DFT results

When RhCu6Pt (P-6m2) is calculated with HSE06, the calculated VBM–CBM gap is 0.00 eV. When TiTaPt2AlCu3 (Pmm2) (-3% biaxial strain in the (001) plane) is calculated with OFR2, the calculated VBM–CBM gap is 0.00 eV. When NbMoSiC3 (P3m1) (P3m1 order with 14% unlike pairs) is calculated with PBEsol, the density of states within about 0.4 eV of the Fermi energy is 0.358 states/eV per atom. When Cd4HgO5 (C2/m) is calculated with r2SCAN, the smallest first-neighbour distance of mercury is 2.413 angstrom and the maximum first-shell Hg–neighbour separation r_max is 2.447 angstrom. We ran r2SCAN on SrMnNiGe2 (C2) and found that its density ρ is 6.011 g/cm^3, its mean nearest-neighbor separation is 2.577 angstrom, its lattice parameter a is 6.010 angstrom, its lattice parameter b is 17.83 angstrom, its cell length c is 6.134 angstrom and its β angle of the conventional unit cell is 119.1 degrees. We ran r²SCAN+D3(BJ) on BiSbS4 (P1) (P1 order with 60% unlike pairs) and found that its mean atomic volume is 23.9 Å³ per atom. We ran MACE-MPA-0 (machine-learned potential) on Pb6Se5 (C2/m) and found that its mean atomic volume is 30.9 Å³ per atom. We ran PET-OMAD-S (machine-learned potential) on In3Ga2AsSb4 (R3m) (+0.5% biaxial strain in the (0001) plane) and found that its mean atomic volume is 31.1 Å³ per atom. When PbRhO3 (P6_3/mmc) is calculated with MS-B86bl, the density of states within about 0.2 eV of the Fermi energy is 0.541 states/eV per atom. We ran PET-OMAD-S (machine-learned potential) on CdPb4S3Se2 (I4/mmm) and found that its minimum optical phonon frequency ω_min at the Γ point (imaginary modes negative) is -71.36 cm⁻¹. We ran r2SCAN on MnCo2Pb (Fm-3m) (-1.5% uniaxial strain along [001]) and found that its total magnetic moment per atom is 1.38 μB/atom. We ran HSE06 on Mg4Hg2STe5 (P3m1) (at 3 GPa) and found that its mean atomic volume is 24.3 Å³ per atom. We ran SevenNet-l3i5 (machine-learned potential) on TiNiCo2 (P4/mmm) (remark: doubtful: it relaxed to a cell whose proportions differ from the given one's by over 8%) and found that its bulk modulus B0 is 173 GPa. When HfAg (P4/nmm) (+2.25% shear strain between [100] and [001]) is calculated with rMS-RPBEl, the density of states within about 0.2 eV of the Fermi energy is 0.529 states/eV per atom, the Fermi velocity averaged over the Fermi surface is 4.806 10⁵ m/s, the strain energy is 2.431 meV/atom and the τ is 1.782 GPa. We ran HSE06 on Zn3Se2Te (I-4m2) (+3% uniaxial strain along [100], other dimensions held) and found that its calculated direct band gap is 1.825 eV, its median optical excitation energy is 6.036 eV, its strain energy is 6.219 meV/atom and its uniaxial normal stress (compression negative) is 2.817 GPa. We ran r2SCAN on manganese aluminum (P4/mmm) (-2.25% uniaxial strain along [001]) and found that its calculated VBM–CBM gap is 0.00 eV. We ran r²SCAN+D3(BJ) on C2N2O (Cmce) and found that its formation energy from the elements is 0.48 eV/atom. When VB4 (Immm) is calculated with HISS, the mean atomic volume is 7.6 Å³ per atom. We ran evGW0@r²SCAN on scheelite-type CaMoO4 (I41/a) (+2.25% shear strain between [110] and [001]) and found that its calculated VBM–CBM gap is 6.10 eV. In the lab, unstrained CaMoO4 (I41/a) shows a band gap of 4.76 eV (single crystal, optical absorption edge). When V2SnO6 (P-31m) (spins ferromagnetic) is calculated with LAK, the calculated VBM–CBM gap is 0.00 eV. When Li10SiP2Se12 (P42mc) is calculated with r2SCAN, the me* is 0.48 m0. We ran PET-OMat-S (machine-learned potential) on Mn2AgAl3 (P4/mmm) and found that its bulk modulus B0 is 119 GPa. We ran HSE06 on W5MoN6 (P3m1) and found that its density of states within about 0.4 eV of the Fermi energy is 0.554 states/eV per atom. When CrCdO6I (P-31m) is calculated with PBEsol, the formation energy from the elements is -0.97 eV/atom.